Task: estimate the DFT-HSE06 result for Ba2ZnO2Cl2 (C2/m).
Answer: lattice parameter a 11.66 Å, b-axis lattice constant 4.170 Å, unit-cell parameter c 7.894 Å, mass density 4.461 g cm⁻³, avg. NN distance rNN 2.420 Å and cell angle beta (conventional cell) 120.8 deg

Q: What does DFT-r2SCAN give for Cu3O (P-31m) (at 6 GPa)?
A: The relative volume change is -3.373 %.

Q: What does DFT-PBEsol give for Pd8Te (I4/mmm)?
A: The E_form is -0.1 eV per atom.

Task: estimate the DFT-PBEsol result for SrCaTe2 (R-3m).
Answer: ΔE relative to P4/mmm -15.02 meV per atom

Q: What does PET-OMAD-S+D3(BJ) (machine-learned potential) give for Al4TeSeS2 (R3m) (at 4 GPa) (remark: without LO-TO splitting)?
A: The highest optical phonon frequency at Γ is 488 1/cm.

Task: estimate the DFT-HSE06 result for BiAgOSe (P4/nmm) (-3% biaxial strain in the (110) plane).
Answer: strain perpendicular to the (110) plane 2.154 %

Q: What does DFT-r2SCAN give for BaSrCa2O4 (P4/mmm)?
A: The mass density is 4.543 g cm⁻³, the avg. NN distance rNN is 2.562 Å, the lattice parameter a is 5.132 Å, the unit-cell parameter c is 5.123 Å, the average distance d_avg from Sr to the 6 nearest atoms is 2.564 Å and the average distance d_avg from Ca to the 6 nearest atoms is 2.564 Å.

Task: estimate the DFT (LDA) result for SnInCuTe4 (I-4).
Answer: softest optical mode frequency at q = 0 (negative if unstable) 49.35 1/cm

Task: estimate the PET-OMat-S (machine-learned potential) result for InPdRuAl (F-43m).
Answer: bulk modulus 156 GPa

Task: estimate the HSEsol result for AlZnPd4Zr2 (P-3m1).
Answer: DOS within ~0.2 eV of EF 0.537 states/eV per atom

Task: estimate the r2SCAN+D3(BJ)-ATM result for TiYNO2 (I212121).
Answer: static k value 115

Q: What does DFT-PBEsol give for ZnAl3Ca (I4mm)?
A: The softest optical mode frequency at q = 0 (negative if unstable) is 127.8 1/cm, the basal-plane resistivity due to electron-phonon scattering at 300 K is 7.558 uOhm cm, the c-axis electron-phonon resistivity at 300 K is 36.91 uOhm cm, the electron-phonon coupling constant λ is 0.212 and the electron MFP at 300 K is 22.11 nm.

Q: What does rev-vdW-DF2 give for SnIrBaO6 (P312) (remark: not the ground state)?
A: The cell volume per atom is 16 Å³ per atom.

Q: What does PET-OMat-S (machine-learned potential) give for PtTiGe (P-6m2)?
A: The cell volume per atom is 16 Å³ per atom.

Q: What does DFT-HSE06 give for ordered Cd0.6Zn0.4Te (R3m) (+3% uniaxial strain along [11-20])?
A: The calculated band-gap energy is 1.5 eV.
As measured, Cd0.6Zn0.4Te (alloy, F-43m) has a band gap of 1.84 eV (film, 4.5 K, exciton photoluminescence plus binding energy).

Task: estimate the DFT-HSE06 result for VGe (P213) (on the lattice of TaGe).
Answer: calculated band-gap energy 0.0 eV

Q: What does DFT-r2SCAN give for TlPbRbBr6 (P312) (+0.75% biaxial strain in the (11-20) plane)?
A: The lattice parameter a is 7.604 Å, the unit-cell parameter c is 7.381 Å, the mass density is 4.424 g cm⁻³, the avg. NN distance rNN is 2.885 Å, the shortest Tl–neighbor distance in the first coordination shell is 2.777 Å and the maximum first-shell Tl–neighbour separation r_max is 2.784 Å.

Q: What does PET-OMat-S (machine-learned potential) give for AuV8 (I4/mmm) (-2% biaxial strain in the (001) plane)?
A: The E(ε) − E(0) is 8.344 meV per atom and the mean in-plane normal stress in the tension-positive convention is -4.933 GPa.

Q: What does DFT-PBEsol give for Zn8S3SeTe4 (P3m1)?
A: The VRH shear modulus G is 26.36 GPa, the Young's modulus E in the Hill approximation is 68.78 GPa, the C11 is 95.02 GPa, the C12 is 42.41 GPa and the C13 is 34.14 GPa.

Task: estimate the HSE12 result for epsilon-TiO (+4.5% biaxial strain in the (0001) plane, other dimensions held).
Answer: DOS within ~0.2 eV of EF 0.071 states/eV per atom, E(ε) − E(0) 68.58 meV per atom and mean in-plane normal stress in the tension-positive convention 22.07 GPa

Q: What does DFT-r2SCAN give for ScCuS2 (R-3m)?
A: The softest optical mode frequency at q = 0 (negative if unstable) is 77.32 1/cm, the mean electronic dielectric constant ε∞ is 6.644 and the directionally averaged long-wavelength refractive index is 2.578.

Task: estimate the SevenNet-0 (machine-learned potential) result for SnMgBr6 (R-3) (+1.5% biaxial strain in the (0001) plane).
Answer: cell volume per atom 31 Å³ per atom

Task: estimate the B3LYP result for MgS (F-43m).
Answer: cell volume per atom 23 Å³ per atom
Experimentally, MgS (Fm-3m) has a volume of 17.61 Å³/atom (diffraction).

Q: What does DFT-r2SCAN give for RuPt (P-3m1)?
A: The mass density is 16.98 g cm⁻³, the avg. NN distance rNN is 2.644 Å, the lattice parameter a is 2.735 Å, the unit-cell parameter c is 8.942 Å and the mean bond length between the Pt site and its 12 nearest neighbours is 2.779 Å.

Q: What does GW (G0W0@r2SCAN) give for MgTe (P42/mnm) (at 0.5 GPa)?
A: The calculated Eg^dir is 4.109 eV.
Measurements on MgTe (zincblende, F-43m) at ambient pressure find a band gap of 3.4 eV (direct, low temperature).

Task: estimate the DFT-HSE06 result for TiNa2K2Te4 (C222).
Answer: cell volume per atom 42 Å³ per atom

Task: estimate the DFT-r2SCAN result for Cd3S2Te (R3m).
Answer: E_form -0.7 eV per atom

Q: What does r2SCAN+D3(BJ) give for LiO2Cl (Cmcm) (at 1 GPa)?
A: The calculated band-gap energy is 3.0 eV.

Q: What does DFT-r2SCAN give for Ti2N (R-3m)?
A: The cell volume per atom is 13 Å³ per atom.
When Ti2N (I41/amd) is measured, the volume is 12.58 Å³/atom (diffraction).

Q: What does r2SCAN+D3(BJ)-ATM give for SnThK2Se2S2 (P2/m) (remark: doubtful: it includes the strain energy of another functional's geometry)?
A: The enthalpy of mixing ΔH_mix from the P2/m end members K2ThSnSe4 and K2ThSnS4 is 21.53 meV per atom.

Q: What does DFT-PBEsol give for ordered Sn0.6Si0.3Ge0.1 (R3m) (at 1.5 GPa)?
A: The cell volume per atom is 28 Å³ per atom.

Q: What does DFT (LDA) give for ordered Sn0.75Ge0.25S (Pm) (remark: without LO-TO splitting)?
A: The highest optical phonon frequency at Γ is 293 1/cm.